DFT results

crystal; space group; case; theory; remark; result; experimental value
Cu4OSe; P-43m; -; DFT (PBEsol); -; atomic volume 17 Å^3/atom; -
Sc2PCl2I; -; substitutional Br on the I site in a sheet, 1/4 substitution; DFT (PBEsol); -; "calculated largest eigenvalue gap in the neighborhood of the Fermi level 0.908 eV; calculated energy gap between occupied and unoccupied states 0.908 eV"; -
MgMn2Ir; Ama2; (100) surface, 9.0 Å film; DFT (PBE); not the ground state; vacuum work function 4.2 eV; -
CdHgSSe; P3m1; (11-20) face, 6.4 Å thick film; DFT (PBEsol); -; E_vac − E_CBM 4.3 eV; -
shandite-type Co3Sn2S2; -; substitutional In on the Sn site (8-fold site), 1/8 substitution; DFT (PBEsol); -; "DOS near E_F (about ±0.4 eV) 0.541 states/eV per atom; spin polarization P close to the Fermi level 12.11 %; net spin magnetic moment per cell 2.773 μ_B; max. atomic spin moment m_s 0.248 μ_B"; -
Janus SnSSe; P3m1; substitutional Br on the S site, 1/9 substitution; DFT-LDA; -; "calculated largest eigenvalue gap in the neighborhood of the Fermi level 0.886 eV; calculated energy gap between occupied and unoccupied states 0.000 eV"; SnSSe (alloy, P-3m1): band gap 1.59 eV (nanostructure, diffuse reflectance)
VNbO4; Imm2; (100) face, 4.0 Å thick film; r2SCAN+rVV10; -; E_vac − E_CBM 3.8 eV; -
NiCuZn2; Pmmm; -2.4% (010) epitaxial strain, {001} in tetragonal indexing; r2SCAN meta-GGA; -; DOS near E_F (about ±0.4 eV) 0.365 states/eV per atom; -